Formula	Symmetry	System	experiment	Theory	Remark	Result
MgGe2SnO5	P3m1, trigonal	-	-	rev-vdW-DF2	-	density ρ 4.544 g/cm³; average nearest-neighbor distance 2.038 Å; cell length a 3.220 Å; c-axis lattice parameter 14.99 Å; average nearest-neighbor distance at the 3-coordinate Mg site 1.863 Å
NbHfCN	R3m, rhombohedral	uniaxial [0001] strain of -1%	-	PET-MAD-S 1.6 (machine-learned potential)	-	E_strain 1.189 meV/atom; uniaxial stress (tension positive) -3.310 GPa
Hg4S3Te	I-42m, tetragonal	ordered, space group Fmm2	-	LDA	-	transverse wave speed cT in a polycrystalline solid 1.357 km s⁻¹; θD from elastic constants 152.5 K
HfZrWN3	P3m1	-	-	MACE-MPA-0 (machine-learned potential)	-	bulk modulus 268 GPa
1T-platinum diselenide	-	+3% (0001) biaxial strain	unstrained PtSe2 (P-3m1): volume 20.18 Å³/atom (diffraction)	r²SCAN+D3(BJ)	-	volume per atom 20.9 Å3/atom
ZrTiCN	R3m, rhombohedral	-	-	revTPSS	-	N(E) within ~0.2 eV of EF 0.304 states/eV per atom; average vF 6.653 10⁵ m/s
SnMn3	P63/mmc, hexagonal	nonmagnetic calculation	-	RPBE	doubtful: it includes the strain energy of another functional's geometry	energy relative to the FM-initialized state 311.0 meV per Mn atom
L12 SnPt3	-	pressurized to 4 GPa	-	PBEsol	-	N(E) within ~0.2 eV of EF 0.298 states/eV per atom; average vF 3.051 10⁵ m/s
NiMn2Fe	P4/mmm, tetragonal	-	-	LDA	-	calculated bandgap energy 0.00 eV
3R-copper indium oxide	-	-	a = 3.292, c = 17.388 Å (diffraction)	PBE	-	cell length a 3.346 Å; c-axis lattice parameter 17.48 Å; density ρ 6.183 g/cm³; average nearest-neighbor distance 1.938 Å; min. In–1NN distance 2.206 Å; longest In bond length in the first coordination shell 2.206 Å
alpha′-FeCo	-	-	ordered moment 3 μB (CuZn type, for Fe, ordered state)	r2SCAN	-	elastic stiffness coefficient c44 147.4 GPa; largest local magnetic moment (spin contribution) 3.106 μB
Sc3In2N5	I4/mmm	-3% biaxial strain in the (001) plane, other dimensions held	-	PBEsol	-	E_strain 35.82 meV/atom; avg. in-plane stress (+ = tension) -17.40 GPa
Al6N3P2As	P3m1, trigonal	-	-	TPSS	-	N(E) within ~0.4 eV of EF 0.057 states/eV per atom
3C-silicon carbide	-	-1% (111) biaxial strain	unstrained SiC (F-43m): volume 10.35 Å³/atom (diffraction)	Tersoff (force field)	-	volume per atom 9.9 Å3/atom
zinc phosphide	Pn-3m, cubic	-	Zn3P2 (P42/nmc): volume 18.59 Å³/atom (diffraction)	r2SCAN	-	volume per atom 18.0 Å3/atom
AlInN2	P-6m2, hexagonal	-	-	SevenNet-l3i5+D3(BJ) (machine-learned potential)	-	formation energy per atom -0.40 eV/atom